Formula  Symmetry  System  Theory  Result  experimental value
Ba2O6SnZr  #123  -0.5% strain applied along the [100] axis  DFT-r2SCAN  me* 0.33 mₑ  -
Ge2PtSi2Zr  #5  -  r2SCAN+rVV10  enthalpy of formation -0.14 eV per atom  -
MoSSe3W  #8  biaxially strained by -2.4% in the (100) plane, cell otherwise fixed  GFN1-xTB (tight binding)  hole conductivity effective mass (directional harmonic mean) 1.460 mₑ  -
zinc-blende Si0.5Ge0.5  #216  biaxially strained by +1.6% in the (110) plane, cell otherwise fixed  Tersoff (force field)  min. optical phonon freq. at Γ (imag. as negative) 424.9 cm^-1  -
B20 RuSi  -  -  DFT-r2SCAN  VRH Poisson's ratio 0.283; speed of sound (longitudinal, polycrystalline) 6.726 km s⁻¹; isotropic aggregate VS 3.698 km s⁻¹; Debye temperature ΘD from the average sound velocity 521.3 K  -
Cu  #225  -  DFT-PBEsol  volume 11.3 Å3/atom  volume 11.50 Å³/atom (diffraction)
ordered Sn0.5Si4.5C  #143  +1% equibiaxial strain in (0001)  DFT-PBE  me* 0.30 mₑ  -
F5O7V6  #38  Amm2 ordering, 62% unlike pairs  DFT-r2SCAN  computed bandgap 0.00 eV  -
AuSSbSe  #38  under 2 GPa pressure  SCAN  DOS within ~0.2 eV of EF 0.227 states/eV per atom; Fermi velocity averaged over the Fermi surface 8.828 10⁵ m/s  -
Ni2Sn  P63/mmc  at 10 GPa  PET-OMat-S (machine-learned potential)  volume 13.2 Å3/atom  -
Al2GaN3  #156  -2% equibiaxial strain in (0001)  DFT-PBE  hole conductivity effective mass (directional harmonic mean) 0.691 mₑ; strain energy per atom 12.64 meV per atom; mean in-plane stress σ∥ (positive = tensile) -9.367 GPa  -
CCo4NNi4  #123  -  DFT-PBEsol  mass density 8.232 g cm⁻³; average nearest-neighbor distance 1.986 Å; a-axis length 3.682 Å; c-axis lattice parameter 7.387 Å; ⟨dNN⟩ (Ni site, 2-fold coordination) 1.844 Å  -
ordered Hf0.4Ti0.6N  #12  -  DFT-r2SCAN  DOS within ~0.2 eV of EF 0.402 states/eV per atom  -
S2Sn  -  isolated sheet  DFT-PBEsol  computed Eg (direct) 1.798 eV  -
Bi2FeO6Ru  #12  -  DFT (LDA)  total magnetic moment per atom 0.45 μ_B/atom  -
K2NbO6Ta  #123  under 10 GPa pressure  DFT-PBE  a-axis length 3.959 Å; c-axis lattice parameter 7.916 Å; mass density 5.998 g cm⁻³; average nearest-neighbor distance 2.139 Å  -